First-principles data

rSCAN run on orthorhombic Pb4Zr2Sb2O13 in Imm2, #44, uniaxial [100] strain of -2.4% finished: mean electron effective mass = 0.36 electron masses
PBEsol run on orthorhombic WTiO4 in Cmmm, #65, uniaxial [010] strain of +1% finished: lattice constant a = 6.632 Å, lattice constant b = 6.926 Å, lattice constant c = 2.825 Å, density = 7.568 g/cm³, mean distance to the nearest neighbour = 1.977 Å, shortest distance from Ti to its first shell of neighbours = 1.960 Å
MACE-MPA-0 (machine-learned potential) run on hexagonal WSi2 in P6222 finished: energy relative to the MoSi2 type structure = 72.00 meV/atom
PBEsol run on GaAlO3 in Pmn21, +0.5% biaxial strain in the (001) plane finished: computed band gap = 2.5 eV [experiment: GaAlO3 (alloy, R-3c): band gap 6.45 eV (film, XPS energy-loss onset)]
WC run on W2MoCrN4 in P-3m1, +0.75% uniaxial strain along [11-20] (remark: doubtful) finished: density of states within about 0.2 eV of the Fermi level = 0.454 states/eV per atom
PBE run on L10 NiPd, sheared by +3.6% between the [100] and [001] axes finished: mean distance to the nearest neighbour = 2.598 Å, shortest distance from Pd to its first shell of neighbours = 2.598 Å, longest distance from Pd to its first shell of neighbours = 2.709 Å
PBEsol run on monoclinic TaNb3As2P2 in Cm, #8 finished: shortest distance from Nb to its first shell of neighbours = 2.528 Å, longest distance from Nb to its first shell of neighbours = 2.591 Å
PBE run on orthorhombic VGeSi in F222, #22, under biaxial strain of +1.6% in the (010) plane finished: volume = 14 Å³ per atom